Task: estimate the HSE06@PBE result for a sheet of beta-GaS (space group P63/mmc) (1 layer).
Answer: IP 6.82 eV
In the lab, GaS (P63/mmc) shows an ionisation energy of 6.5 eV.

Task: estimate the r2SCAN result for CdSe (cadmium selenide) (space group P63/mmc, no. 194).
Answer: volume 23.3 Å^3/atom
When CdSe (P63mc) is measured, the volume is 28.05 Å³/atom (diffraction).

Task: estimate the SevenNet-0 (machine-learned potential) result for HfZr5Au2Ag (space group Fmm2, no. 42).
Answer: frequency of the lowest Γ-point optical mode (negative values denote imaginary frequencies) 42.45 cm^-1

Q: What does PBEsol give for Cr4Mo3WN8 (space group P-3m1, no. 164) (remark: doubtful)?
A: The volume is 8.9 Å^3/atom.

Task: estimate the LDA result for a 2D sheet of Bi2Te3 (bismuth telluride) (space group R-3m, no. 166) (N = 2 layers).
Answer: IP 5.23 eV
Experiment gives Bi2Te3 (R-3m) an ionisation energy of 5.3 eV (photoemission threshold).

Q: What does r²SCAN+SOC give for La substituting for Th (LaTh) in ThTiB4 (space group Cmmm, no. 65) (substituted fraction x = 1/4)?
A: The electronic density of states near the Fermi level (within about 0.4 eV) is 0.347 states/eV per atom.

Task: estimate the PBE0@PBE result for the (1 1 0) surface of thortveitite-type indium germanate (15.7-Å-thick slab).
Answer: theoretical energy gap 4.12 eV
As measured, bulk In2Ge2O7 (C2/m) has a band gap of 4.43 eV.

Q: What does r2SCAN give for the (0001) surface of rhombohedral nickel subsulfide (9.3-Å-thick slab)?
A: The electronic density of states near the Fermi level (within about 0.2 eV) is 0.788 states/eV per atom.

Q: What does PBEsol give for the (100) surface of TiTaGe2Si2 (space group C2) (8.5 Å film)?
A: The electronic density of states near the Fermi level (within about 0.2 eV) is 0.619 states/eV per atom.

Q: What does PBE+D3(BJ) give for the (11-20) surface of GaAlNAs (space group P3m1, no. 156) (5.4-Å-thick slab) (remark: doubtful: it includes the strain energy of another functional's geometry)?
A: The γ_surf is 0.69 J/m^2.

Q: What does r2SCAN give for the (010) surface of MgZn2O3 (space group Imm2) (9.7 Å film)?
A: The γ_surf is 1.18 J/m^2.

Task: estimate the LDA result for the (010) surface of Ni2GeSi (space group P21/m) (10.1 Å film).
Answer: theoretical energy gap 0.00 eV

Q: What does PBEsol+D3(BJ) give for a 2D sheet of rhombohedral bismuth selenide (space group R-3m, no. 166) (number of layers: 1)?
A: The electron affinity χ is 4.91 eV.

Q: What does CHGNet 0.3.0+D3(BJ) (machine-learned potential) give for a 2D sheet of AlSe (aluminum monoselenide) (space group C2/m, no. 12) (N = 3 layers)?
A: The cleavage energy is 0.60 J/m^2.

Task: estimate the r2SCAN result for Ru2NiPt3Al6 (space group Cm, no. 8).
Answer: formation energy from the elements -0.93 eV/atom

Q: What does PBE give for molybdomenite (lead selenite)?
A: The a is 4.600 Å, the unit-cell parameter b is 5.673 Å, the c-axis lattice parameter is 6.794 Å, the ρ_calc is 6.567 g cm⁻³, the mean nearest-neighbour distance is 1.880 Å and the angle β between the conventional lattice vectors a and c is 107.6 degrees.
When it is measured, a = 4.544, b = 5.514, c = 6.634 Å (single crystal, single-crystal X-ray diffraction, on the paper's own axes) and the density is 7.08 g/cm³ (monoclinic, X-ray density).